Calculated properties

MACE-MPA-0 (machine-learned potential) run on SrFe2P4O14 [P-1] (remark: not the ground state) finished: mean atomic volume = 12.9 A^3/atom [experiment: volume = 12.15 Å³/atom (298 K, diffraction)]
PBE run on scandium manganese osmium boride (ScMn2OsB4) [Cmcm] finished: lattice parameter a = 2.950 Å, b lattice parameter = 11.30 Å, unit-cell parameter c = 9.408 Å
PBE run on Ga2AlP2As [P3m1] finished: harmonic average of the effective mass of holes over crystal directions = 0.209 m0, GH = 46.45 GPa, modulus of elasticity (Hill average) = 115.0 GPa, c11 = 142.8 GPa, c12 = 42.25 GPa
PBEsol run on NaCl-type rubidium bromide, (110) biaxial strain, ε = -1.5% finished: harmonic average of the effective mass of holes over crystal directions = 1.315 m0, energy relative to the unstrained structure = 2.230 meV/atom, average in-plane stress (tensile positive) = -0.399 GPa